First-principles data

At the GGA-PBEsol level, Mg2PtAg (space group P4/mmm) shows a density of states within about 0.2 eV of the Fermi level of 0.331 states/eV per atom, a mean Fermi velocity of 7.974 10⁵ m/s, a shear modulus (Hill average) of 30.11 GPa, a Young's modulus (Hill average) of 81.43 GPa, an elastic constant C11 of 117.8 GPa and an elastic constant C12 of 75.04 GPa.

According to v2-sregTM, HfZr4Ag (space group P4/mmm) has a density of states within about 0.2 eV of the Fermi level of 1.129 states/eV per atom.

At the vdW-DF2 level, CaCrMnP2 (space group I-4m2) (+1.5% equibiaxial strain in (100)) shows a density of states within about 0.2 eV of the Fermi level of 0.514 states/eV per atom, a spin polarisation near the Fermi level of -6.51 % and a largest spin moment on one atom of 1.762 μB.

At the HISS level, Co3Si (space group Pm-3m) (+1.5% biaxial strain in the (111) plane) shows a density of states within about 0.2 eV of the Fermi level of 0.148 states/eV per atom, a spin polarisation near the Fermi level of 74.53 %, a largest spin moment on one atom of 1.728 μB, an energy relative to the unstrained cell of 5.975 meV/atom and a mean in-plane stress, positive in tension of 5.335 GPa.

According to SCAN, La2Cu2I (space group P-6m2) has a density of states within about 0.2 eV of the Fermi level of 0.634 states/eV per atom.

At the HSE level, Au3InSb2 (space group I4/mmm) shows a density of states within about 0.2 eV of the Fermi level of 0.313 states/eV per atom.

According to r2SCAN+rVV10, Sn5Ge3Si2 (space group R3m) has a density of states within about 0.2 eV of the Fermi level of 0.104 states/eV per atom.

According to PBEsol+SOC, Ti2AuAgAl2 (space group P-6m2) has a density of states within about 0.2 eV of the Fermi level of 0.920 states/eV per atom.

At the GGA-PBEsol level, PdBi2 (space group Cmce) shows a density of states within about 0.2 eV of the Fermi level of 0.461 states/eV per atom.

According to r²SCAN, Ga3Al2P4Bi (space group R3m) has a density of states within about 0.2 eV of the Fermi level of 0.087 states/eV per atom.

At the r²SCAN level, Sr3MgAg2 (space group P4/mmm) shows a density of states within about 0.2 eV of the Fermi level of 0.874 states/eV per atom, a Drude plasma energy (mean over directions) of 4.829 eV, a Drude plasma energy (in the basal plane) of 4.972 eV, a Drude plasma energy (along c) of 4.529 eV, a resistivity times mean free path, ρλ (mean over directions) of 13.40 10⁻¹⁶ Ω m² and a resistivity times mean free path, ρλ (in the basal plane) of 12.77 10⁻¹⁶ Ω m².

At the GGA-PBEsol level, TaCoGe (space group P4/nmm) (under uniaxial strain of -0.75% in the [001] direction) shows a density of states within about 0.2 eV of the Fermi level of 0.419 states/eV per atom, an energy relative to the unstrained cell of 0.784 meV/atom and a uniaxial stress, positive in tension of -2.313 GPa.

According to GGA-PBEsol, Ba2RuZnO6 (space group Fm-3m) (under uniaxial strain of -2% in the [111] direction) (remark: not the ground state) has a density of states within about 0.2 eV of the Fermi level of 0.518 states/eV per atom, a spin polarisation near the Fermi level of 85.56 %, a largest spin moment on one atom of 1.018 μB, an energy relative to the unstrained cell of 3.293 meV/atom and a uniaxial stress, positive in tension of -4.128 GPa.

According to HISS, MnCo2Ge (space group Fm-3m) (at 5 GPa) has a density of states within about 0.2 eV of the Fermi level of 0.489 states/eV per atom, a spin polarisation near the Fermi level of -56.17 % and a largest spin moment on one atom of 4.059 μB. In the lab, MnCo2Ge (Fm-3m) at ambient pressure shows an ordered moment of 3.25 μB (for Mn, XMCD).

At the mTASK level, AgCu (space group Pm-3m) shows a density of states within about 0.2 eV of the Fermi level of 0.258 states/eV per atom and a mean Fermi velocity of 14.19 10⁵ m/s.

According to r²SCAN, TaCo (space group Pm-3m) (keeping the VCo lattice) has a density of states within about 0.2 eV of the Fermi level of 0.358 states/eV per atom, a mean Fermi velocity of 5.779 10⁵ m/s, a spin polarisation near the Fermi level of 39.54 % and a largest spin moment on one atom of 1.506 μB.

According to HSE, HfTi3 (space group P4/mmm) has a density of states within about 0.2 eV of the Fermi level of 1.145 states/eV per atom and a mean Fermi velocity of 3.994 10⁵ m/s.

According to GGA-PBEsol, MnPt8 (space group I4/mmm) has a density of states within about 0.2 eV of the Fermi level of 1.208 states/eV per atom, a spin polarisation near the Fermi level of 27.91 % and a largest spin moment on one atom of 3.638 μB.

At the MS2 level, K2SnTaO6 (space group Fm-3m) shows a density of states within about 0.2 eV of the Fermi level of 0.503 states/eV per atom.

According to r2SCAN+rVV10, KNiF2Cl2 (space group P4/mmm) (keeping the KTiF2Cl2 lattice) has a density of states within about 0.2 eV of the Fermi level of 0.236 states/eV per atom.

According to PBEsol+SOC, Hf4PtRh (space group P4/mmm) has a density of states within about 0.2 eV of the Fermi level of 0.700 states/eV per atom.

At the r2SCAN+D3(BJ) level, Pd3TeSe5 (space group P3m1) (on the lattice of Pt3TeSe5) shows a density of states within about 0.2 eV of the Fermi level of 0.417 states/eV per atom.

At the HSE12s level, Pt2HfGe2 (space group I4/mmm) shows a density of states within about 0.2 eV of the Fermi level of 0.330 states/eV per atom.

At the GGA-PBEsol level, Nb5Cu (space group Cmmm) (keeping the V5Cu lattice) shows a density of states within about 0.2 eV of the Fermi level of 0.765 states/eV per atom.

At the GGA-PBEsol level, ZrSe (space group P4/nmm) shows a density of states within about 0.2 eV of the Fermi level of 0.644 states/eV per atom.

According to GGA-PBEsol, LaPdGaSn (space group R3m) has a density of states within about 0.2 eV of the Fermi level of 0.488 states/eV per atom, a mean Fermi velocity of 5.086 10⁵ m/s, a shear modulus (Hill average) of 35.63 GPa, a Young's modulus (Hill average) of 93.62 GPa, an elastic constant C11 of 160.0 GPa and an elastic constant C12 of 70.73 GPa.

According to HSE, Mo6IrAl (space group Pm-3) (remark: doubtful) has a density of states within about 0.2 eV of the Fermi level of 0.580 states/eV per atom.

At the r²SCAN level, Ta8Al (space group I4/mmm) ((001)-plane biaxial strain: +1%, cell clamped out of plane) shows a density of states within about 0.2 eV of the Fermi level of 0.979 states/eV per atom, an energy relative to the unstrained cell of 4.704 meV/atom and a mean in-plane stress, positive in tension of 3.965 GPa.

At the HSE level, MnCu5 (space group Cmmm) shows a density of states within about 0.2 eV of the Fermi level of 0.267 states/eV per atom, a spin polarisation near the Fermi level of -6.39 % and a largest spin moment on one atom of 4.378 μB.

At the LAK level, ScPdCdZn (space group F-43m) shows a density of states within about 0.2 eV of the Fermi level of 0.565 states/eV per atom and a mean Fermi velocity of 5.619 10⁵ m/s.

At the r²SCAN level, Ta2AlCo5 (space group C222) shows a density of states within about 0.2 eV of the Fermi level of 0.564 states/eV per atom, a spin polarisation near the Fermi level of -41.22 % and a largest spin moment on one atom of 1.537 μB.

According to GGA-PBEsol, Sc3In2Al (space group P4/mmm) has a density of states within about 0.2 eV of the Fermi level of 0.861 states/eV per atom, a Drude plasma energy (mean over directions) of 3.497 eV, a Drude plasma energy (in the basal plane) of 3.689 eV, a resistivity times mean free path, ρλ (mean over directions) of 15.54 10⁻¹⁶ Ω m², a resistivity times mean free path, ρλ (in the basal plane) of 14.22 10⁻¹⁶ Ω m² and a resistivity times mean free path, ρλ (along c) of 19.12 10⁻¹⁶ Ω m².